Simulation summary

Crystal & Symmetry & System & experiment & Method & Result \\
\hline
Ti2TaNbNi2Ga10 & I4/mmm & - & - & DFT-PBEsol & density 8.207 g/cm³; mean distance to the nearest neighbour 2.513 Å; lattice constant a 5.298 Å; lattice constant c 17.07 Å; mean distance from the Ga site to its 12 nearest neighbours 2.791 Å \\
beta-HgS & - & +2.4% [110] uniaxial strain & unstrained HgS (β (black), F-43m): density 7.73 g/cm³ (powder) & DFT-r2SCAN & density 7.344 g/cm³; mean distance to the nearest neighbour 2.576 Å; shortest distance from S to its first shell of neighbours 2.576 Å; longest distance from S to its first shell of neighbours 2.578 Å; mean transverse strain -0.928 % \\
Ta4Fe2NiPdSn4 & I-4 & - & - & DFT-HSE06 & density 11.42 g/cm³; mean distance to the nearest neighbour 2.547 Å; lattice constant a 5.993 Å; lattice constant c 11.95 Å; mean distance from the Fe site to its 8 nearest neighbours 2.563 Å \\
antiperovskite Cu4N & Pm-3m & - & - & DFT-r2SCAN & density 7.948 g/cm³; mean distance to the nearest neighbour 2.072 Å; lattice constant a 3.827 Å; mean distance from the Cu site to its first shell of neighbours 2.442 Å \\
Co7CuNi2 & P3m1 & - & - & DFT-r2SCAN & density 9.171 g/cm³; mean distance to the nearest neighbour 2.442 Å; lattice constant a 2.472 Å; lattice constant c 20.30 Å; mean distance from the Cu site to its 12 nearest neighbours 2.515 Å \\
C16H4F6P2Te2 & P-1 & - & - & r2SCAN+D3(BJ) & density 2.598 g/cm³; mean distance to the nearest neighbour 1.362 Å; lattice constant a 4.062 Å; lattice constant b 6.221 Å; lattice constant c 16.17 Å; mean distance from the Te site to its 2 nearest neighbours 2.073 Å \\
Ti2Al2WRu3 & P4mm & - & - & DFT-r2SCAN & density 9.222 g/cm³; mean distance to the nearest neighbour 2.599 Å; lattice constant a 3.031 Å; lattice constant c 12.48 Å; mean distance from the Al site to its first shell of neighbours 2.762 Å \\
PuGa & Pm-3m & - & - & DFT-PBEsol & density 12.33 g/cm³; mean distance to the nearest neighbour 3.017 Å; lattice constant a 3.483 Å; shortest distance from Ga to another atom 3.017 Å \\
ordered Co3Al2.5Ga1.5 & Pm & Pm-ordered, unlike-pair fraction 58% & - & DFT-r2SCAN & density 6.529 g/cm³; mean distance to the nearest neighbour 2.406 Å; lattice constant a 6.819 Å; lattice constant b 3.995 Å; lattice constant c 6.936 Å; β of the conventional cell 110.1 ° \\
HfNbMo2S8 & P-6m2 & - & - & r2SCAN+D3(BJ) & density 5.185 g/cm³; mean distance to the nearest neighbour 2.454 Å; lattice constant a 3.297 Å; lattice constant c 24.49 Å; mean distance from the Hf site to its 6 nearest neighbours 2.492 Å \\
ScAuPd4 & F-43m & - & - & DFT-PBEsol & density 11.39 g/cm³; mean distance to the nearest neighbour 2.727 Å; lattice constant a 7.301 Å; mean distance from the Sc site to its 16 nearest neighbours 3.061 Å \\
HfFePtSi2 & I-4m2 & - & - & DFT-PBEsol & density 11.24 g/cm³; mean distance to the nearest neighbour 2.424 Å; lattice constant a 3.826 Å; lattice constant c 9.799 Å; mean distance from the Pt site to its 4 nearest neighbours 2.320 Å \\
La3ScTi5Ga6 & F222 & - & - & DFT-PBEsol & density 5.899 g/cm³; mean distance to the nearest neighbour 2.743 Å; lattice constant a 5.906 Å; lattice constant b 12.09 Å; lattice constant c 17.66 Å; mean distance from the Ti site to its 8 nearest neighbours 2.822 Å \\
In4NPAs2 & P-4m2 & - & - & DFT-r2SCAN & density 5.648 g/cm³; mean distance to the nearest neighbour 2.462 Å; lattice constant a 4.097 Å; lattice constant c 11.46 Å; mean distance from the In site to its first shell of neighbours 2.477 Å \\
KLiAuAs & R3m & - & - & DFT-r2SCAN & density 5.250 g/cm³; mean distance to the nearest neighbour 2.734 Å; lattice constant a 4.499 Å; lattice constant c 17.21 Å; mean distance from the Au site to its 6 nearest neighbours 2.634 Å \\
Sc2RuPt & Fm-3m & - & - & DFT-r2SCAN & density 9.496 g/cm³; mean distance to the nearest neighbour 2.799 Å; lattice constant a 6.464 Å; mean distance from the Pt site to its 8 nearest neighbours 2.799 Å \\
Sc4AsTeSe3 & P1 & P1 ordering & - & DFT-r2SCAN & density 4.851 g/cm³; mean distance to the nearest neighbour 2.671 Å; lattice constant a 6.751 Å; lattice constant b 6.767 Å; lattice constant c 10.35 Å \\
NbMnFeGa & P-43m & - & - & DFT-r2SCAN & density 7.880 g/cm³; mean distance to the nearest neighbour 2.626 Å; lattice constant a 6.131 Å; mean distance from the Nb site to its 8 nearest neighbours 2.655 Å \\
CrB3 & R-3m & - & - & DFT-r2SCAN & density 4.436 g/cm³; mean distance to the nearest neighbour 1.827 Å; lattice constant a 5.128 Å; lattice constant c 8.327 Å; mean distance from the Cr site to its 12 nearest neighbours 2.202 Å \\
Ca2Sc3O6 & C2/m & - & - & DFT-r2SCAN & density 3.659 g/cm³; mean distance to the nearest neighbour 2.168 Å; lattice constant a 5.483 Å; lattice constant b 9.474 Å; lattice constant c 5.727 Å; β of the conventional cell 108.4 ° \\
ErOH & F-43m & - & a = 5.246 Å (295 K, neutron powder diffraction) & DFT-PBEsol & density 8.791 g/cm³; mean distance to the nearest neighbour 2.244 Å; lattice constant a 5.183 Å; mean distance from the Er site to its 8 nearest neighbours 2.244 Å \\
elpasolite Cs2NaYBr6 & Fm-3m & +0.8% biaxial strain in the (001) plane & Cs2NaYBr6 (Fm-3m): density 3.9 g/cm³ (Ce-doped) & DFT-PBEsol & density 3.979 g/cm³; mean distance to the nearest neighbour 3.009 Å; shortest distance from Cs to its first shell of neighbours 3.977 Å; longest distance from Cs to its first shell of neighbours 3.999 Å; strain normal to the (001) plane -0.342 % \\
VNi4Si5 & P3m1 & - & - & DFT-r2SCAN & density 5.442 g/cm³; mean distance to the nearest neighbour 2.303 Å; lattice constant a 3.695 Å; lattice constant c 11.00 Å; mean distance from the Ni site to its 8 nearest neighbours 2.357 Å \\
BaMn2Si2 & I4/mmm & - & - & DFT-PBEsol & density 5.208 g/cm³; mean distance to the nearest neighbour 2.568 Å; lattice constant a 4.170 Å; lattice constant c 11.12 Å; mean distance from the Si site to its 5 nearest neighbours 2.558 Å \\